First-principles data

Q: What does PET-OMat-S (machine-learned potential) give for YFe3 in R-3m (-2% biaxial strain in the (0001) plane)?
A: The atomic volume is 14.6 Å3/atom.

Task: estimate the LAK result for Sc5In2GaN8 in Cm.
Answer: me* 0.48 m0

Q: What does revPBE+D3 give for hexagonal lanthanum bromide (remark: without LO-TO splitting)?
A: The highest-frequency Γ mode without LO–TO splitting is 165 cm^-1.

Experimentally, unstrained NaAlSi (P4/nmm) has a volume of 21.03 Å³/atom (diffraction).
Q: What does PBEsol give for NaAlSi in P4/nmm (+1.5% uniaxial strain along [001])?
A: The atomic volume is 20.7 Å3/atom.